DFT results

At the DFT (PBEsol) level, the (110) surface of TaNbRu2 (P4/mmm) (6.4 Å film) shows a density of states within about 0.2 eV of the Fermi level of 0.897 states/eV per atom.
According to DFT (PBE), a phosphorus-on-oxygen substitution (PO) (next to 1 Zr) in monoclinic PZT 50/50 (Pm, #6) (site fraction 1/18) has a net spin moment of the cell of 1 μB and a largest spin moment on one atom of 0.280 μB.
According to PBE0@PBE, alpha-LiAlO2 (R-3m) has a computed smallest direct gap of 9.144 eV.
According to TPSS, a neutral vacant magnesium site (VMg) (next to 9 Mg and 3 Pb) in rhombohedral Mg5Pb (R32, #155) (simulation box of 24 atoms) (remark: doubtful) has a density of states within about 0.4 eV of the Fermi level of 0.441 states/eV per atom.
According to DFT (PBEsol), a lanthanum-on-zirconium substitution (LaZr) in orthorhombic ordered Hf0.5Zr0.5O2 (Cmmm, #65) (site fraction 1/4) has a computed gap between filled and empty levels of 0.000 eV.
At the DFT (PBE) level, a nanosheet of ordered In0.5Ga0.5Se (remark: doubtful) shows an ionization potential of 5.98 eV.
At the DFT (r2SCAN) level, a phosphorus-on-selenium substitution (PSe) (site 2 of 3) in trigonal ordered ZnSe0.5Te0.5 (P3m1, #156) (site fraction 1/9) shows a computed widest gap near the Fermi level of 1.095 eV and a computed gap between filled and empty levels of 0.000 eV. As measured, undoped ZnSe0.5Te0.5 (alloy, F-43m) has a band gap of 2.12 eV.
At the PBE+D3(BJ) level, wurtzite zinc selenide(11-20) surface (thickness t = 8.0 Å) shows an ionization potential of 5.82 eV. As measured, ZnSe (F-43m) has an ionisation energy of 6.82 eV (vacuum-cleaved surface).
At the PW91 level, hexagonal GaVC2(11-20) surface (P63mc, #186) (thickness t = 8.3 Å) shows an ionization potential of 4.52 eV.
According to DFT (PBEsol), the (100) surface of Li2AgCd (F-43m) (9.2 Å film) has a surface energy of 0.84 J/m².
At the DFT (PBE) level, hcp cadmium(0001) surface (thickness t = 10.6 Å) shows a surface energy of 0.24 J/m². Experiment gives Cd (phase not stated) a mean surface energy of 0.675 J/m² (563 to 573 K).
At the DFT (PBE) level, a nanosheet of rhombohedral SnBiSbTe4 (R3m, #160) (1 monolayer) (remark: doubtful) shows an ionization potential of 4.99 eV.
At the rSCAN level, As substituting for Si in Co3NiSi8 (Pm-3m) (1 in 16) shows a density of states within about 0.4 eV of the Fermi level of 0.233 states/eV per atom.
According to DFT (PBEsol), tetragonal LaNi2P2(100) surface (I4/mmm, #139) (thickness t = 4.0 Å) has a density of states within about 0.2 eV of the Fermi level of 0.587 states/eV per atom.
At the HSE06@PBE level, neutral antisite sulfur on the selenium sublattice (SSe) in orthorhombic ordered GeS0.5Se0.5 (Pmn21, #31) (biaxially strained by +2.4% in the (010) plane (ordered-cell indices), supercell of 32 atoms) shows a computed widest gap near the Fermi level of 1.696 eV and a computed gap between filled and empty levels of 1.696 eV. In experiments on undoped GeS0.5Se0.5 (alloy, Pnma), the band gap is 1.28 eV (optical absorption).
At the DFT (r2SCAN) level, Cs2AgSbCl6 double perovskite (Fm-3m) shows a mean electron mass of 0.36 electron masses.